trigonal Mn2CaP2 (P-3m1) was studied in r2SCAN, where its mass per unit volume equals 3.63 g/cm3, its E_hull (compound itself excluded from the hull) equals -143 meV per atom and its energy of cohesion equals 4.05 eV atom⁻¹. Within r2SCAN, orthorhombic RhLuGe2 (Pnma) is found to have a formation energy per atom of -0.79 eV atom⁻¹. Within r²SCAN+U+rVV10, rhombohedral VInI3 (R3c) is found to have a formation energy per atom of -0.56 eV atom⁻¹. rhombohedral ferric fluoride (FeF3) (R3) was studied in r²SCAN+U, where its mass per unit volume equals 3.82 g/cm3 and its E_hull (compound itself excluded from the hull) equals 32 meV per atom. As measured, FeF3 (hexagonal) has a density of 3.52 g/cm³. Ca2PtO4 (Pbam) was studied in r2SCAN, where its net magnetization equals 0.00 Bohr magnetons per atom. the tetragonal Cu2MgSi2 (101) surface (I4/mmm) was studied in r2SCAN, where its work function Φ equals 3.65 eV. Within r²SCAN+U, tetragonal CrCaF4 (P4/mcc) is found to have a V/N of 14.0 Å^3/atom. Within r2SCAN, trigonal lithium potassium sulphate is found to have an ion-clamped dielectric constant (r²SCAN) of 2.19. trigonal rubidium scandium double tungstate (RbScW2O8) (P-3m1) was studied in r2SCAN, where its V/N equals 18.5 Å^3/atom. Within r2SCAN, hexagonal In3Mg3Lu3H2 (P-62m) (NM calculation) is found to have a mass per unit volume of 7.09 g/cm3, an energy of cohesion of 3.03 eV atom⁻¹ and a total DOS at the Fermi energy of 0.481 per eV per atom. monoclinic MgH2SO4F2 (P2_1/c) was studied in r²SCAN+rVV10, where its formation energy per atom equals -1.98 eV atom⁻¹. Within the learned potential PET-OMATPES, at its own relaxed structure and not DFT's, monoclinic NbNiSe3 (C2/m) is found to have an equilibrium volume predicted by a machine-learned interatomic potential of 21.74 Å^3/atom, an E_f (MLIP energies, MLIP-relaxed geometries) of -0.703 eV atom⁻¹ and a ML-potential decomposition energy (negative if stable, all structures relaxed with the same potential) of 48 meV per atom. orthorhombic Mn3LiNaS4 (Fmm2) was studied in r2SCAN (remark: the magnetic order is undecided), where its net magnetization equals 0.00 Bohr magnetons per atom. Within HSE06, trigonal Cs3Bi2Cl9 (P-3m1) is found to have a theoretical band-gap energy of 3.93 eV. When Cs3Bi2Cl9 (Pnma) is measured, the optical gap is 3.28 eV (spectroscopic ellipsometry). KMgAlH6 (I4/mmm) was studied in r2SCAN, where its energy of cohesion equals 2.44 eV atom⁻¹. BaSrAu4O4 (I-4m2) was studied in HSE06, where its theoretical band-gap energy equals 2.29 eV.